Simulation summary

| Formula | Symmetry | Theory | Atomic volume [Å³ per atom] | measured |
|---|---|---|---|---|
| CaHfIrZn | F-43m | PET-OMat-S (machine-learned potential) | 19.1 | - |
| Zr3Ga2 | P4/mbm | PBE | 20.1 | volume 19.94 Å³/atom (diffraction) |
| InGaSb2 | #5 | PBEsol | 31.5 | - |
| C7Si | P3m1 | PET-OMAD-S (machine-learned potential) | 6.7 | - |
| CoNiGeSi | #26 | PBEsol | 12.2 | - |
| monoclinic WP2 | - | CHGNet 0.3.0 (machine-learned potential) | 14.9 | volume 14.60 Å³/atom (diffraction) |
| CdZnO2 | Pmc21 | MACE-MPA-0+D3(BJ) (machine-learned potential) | 14.2 | - |
| Sn2SSe | #31 | MACE-MPA-0 (machine-learned potential) | 27.4 | - |